Simulation summary

At the DFT (r2SCAN) level, GdFe₂Co₄Si₂ (space group P4/mmm, No. 123) shows a mean atomic volume of 13.5 Å³ per atom.

At the DFT (r2SCAN) level, Mn5Sb2O12 (space group I41/acd) shows a calculated Eg (direct) of 0.93 eV.

At the DFT (r2SCAN) level, PbTcO₃ (space group Imma, No. 74) shows a calculated Eg (direct) of 1.45 eV.

At the r2SCAN+U level, Cu₃CrF₁₂ (space group R3̄c, No. 167) shows a maximum local moment m_max of 2.12 Bohr magnetons, a saturation magnetisation μ_0M_s of 0.00 T and an energetic preference for ferromagnetism over the lowest-lying alternative ordering of -172 meV per magnetic atom.

According to DFT (r2SCAN), Na13Ca2U2P3 (space group R-3m) has a ρ of 2.22 g/cm³, an energy relative to competing phases of 39 meV atom⁻¹, a cohesive energy of 2.37 eV/atom and a density of states at the Fermi level of 0.46 per eV per atom.

According to DFT (r2SCAN), Ca₂Co₄GaP₃ (space group Amm2, No. 38) has a ρ of 5.41 g/cm³, a cohesive energy of 4.34 eV/atom and a density of states at the Fermi level of 0.45 per eV per atom.

According to hybrid DFT (HSE06), MgGeP2 (space group P-4m2) has a calculated E_gap of 1.03 eV. Measurements on MgGeP2 (sphalerite, F-43m) find a band gap of 2.0 eV.

At the DFT (r2SCAN) level, Pd₁₃Te₅ (space group I4/m, No. 87) shows a mean atomic volume of 17.8 Å³ per atom.

According to r2SCAN+D3, palmierite-type strontium orthovanadate has a mean atomic volume of 13.9 Å³ per atom. In the lab, Sr3V2O8 (R-3m) shows a volume of 14.10 Å³/atom (diffraction).

According to r2SCAN+U+rVV10, Li₃MoCl₆ (space group P31m, No. 157) (remark: the magnetic order is undecided) has a maximum local moment m_max of 2.09 Bohr magnetons, a saturation magnetisation μ_0M_s of 0.16 T and an energetic preference for ferromagnetism over the lowest-lying alternative ordering of 0.0 meV per magnetic atom.

At the r2SCAN+U level, Sr₂La₄Ni₃O₁₁ (space group Immm, No. 71) shows a ρ of 6.56 g/cm³ and an energy relative to competing phases of 35 meV atom⁻¹.

According to DFT (r2SCAN), Th₃Pd₃Sn₂Ge (space group P6₃mc, No. 186) has a ΔEf of -0.91 eV/atom.

According to DFT (r2SCAN), Te₃O₇ (space group C2, No. 5) has a mean atomic volume of 15.6 Å³ per atom.

At the DFT (r2SCAN) level, Ti₃Co₂Ni₄Sn₃ (space group P3̄m1, No. 164) shows a ρ of 8.40 g/cm³, an energy relative to competing phases of 62 meV atom⁻¹, a cohesive energy of 4.71 eV/atom and a density of states at the Fermi level of 0.34 per eV per atom.

According to optB86b-vdW, yttrium oxychloride (YOCl) (space group Pmmn, No. 59) has a calculated difference between the minimum direct gap and the fundamental band gap of the freestanding monolayer of 0.00 eV, a monolayer ionization potential of 8.39 eV, a vacuum level difference across the freestanding monolayer of 0.00 eV, a calculated band gap increase from bulk to freestanding monolayer of 0.24 eV and a net magnetic moment per unit area of a freestanding monolayer of 0 μB per nm².

According to r2SCAN+rVV10, As₄Te₃ (space group R3̄m, No. 166) has a ρ of 6.10 g/cm³, an energy relative to competing phases of 57 meV atom⁻¹, a cohesive energy of 2.77 eV/atom and a density of states at the Fermi level of 0.10 per eV per atom.

At the r2SCANh level, Li₃ZnAlS₄ (space group Pc, No. 7) shows a calculated E_gap of 4.89 eV.

According to r2SCAN+U, Bi₂CoFeO₆ (space group Cm, No. 8) has a ΔEf of -1.39 eV/atom.

According to DFT (r2SCAN), cesium hexafluorobismuthate (CsBiF₆) (space group F4̄3m, No. 216) has a bulk modulus of 6 GPa.

At the DFT (r2SCAN) level, LiCo₂CrS₄ (space group R3̄m, No. 166) shows a mean atomic volume of 17.0 Å³ per atom.

At the r2SCAN+D4 level, PI₄Cl₃ (space group P2₁/m, No. 11) shows a mean atomic volume of 44.2 Å³ per atom.

At the DFT (r2SCAN) level, LiScS₂ (space group Cm, No. 8) (nonmagnetic calculation) shows a ρ of 2.68 g/cm³ and a cohesive energy of 4.84 eV/atom.

At the DFT-PBE level, Cs2Mn3Se4 (space group Ibam) shows a calculated Eg (direct) of 1.45 eV.

At the optB86b-vdW level, LiTiPtIn (space group F-43m) shows a ΔEf of -0.66 eV/atom.

According to hybrid DFT (HSE06), strontium oxide (SrO) (space group P3m1, No. 156) has a calculated Eg (direct) of 0.43 eV. In the lab, SrO (phase not stated) shows a smallest direct gap of 5.79 eV (2 K, at X).

According to DFT-PBE, Li₂La₂Co₁₅ (space group R3̄m, No. 166) has a net magnetic moment μ of 1.14 μB per atom.

At the DFT (r2SCAN) level, Nb3Mo4N5 (space group P-6m2) shows a calculated E_gap of 0.00 eV.

According to DFT (r2SCAN), Ba₂FeSnO₆ (space group Cm, No. 8) has a net magnetic moment μ of 0.00 μB per atom.

At the DFT-PBE level, Cs₂Fe₂O₃Cl₂ (space group R32, No. 155) shows a mean atomic volume of 28.7 Å³ per atom.

At the r2SCAN+rVV10 level, SrSe₁₅O₃₁ (space group Pm, No. 6) shows a ΔEf of -0.87 eV/atom.

According to DFT (r2SCAN), hauerite (manganese disulfide) has a ΔEf of -0.72 eV/atom. In experiments on it, the formation enthalpy is -223.8 kJ/mol (hauerite, 298 K).

According to r2SCAN+U, NaFe₁₁O₁₇ (space group R3m, No. 160) has a ΔEf of -1.68 eV/atom.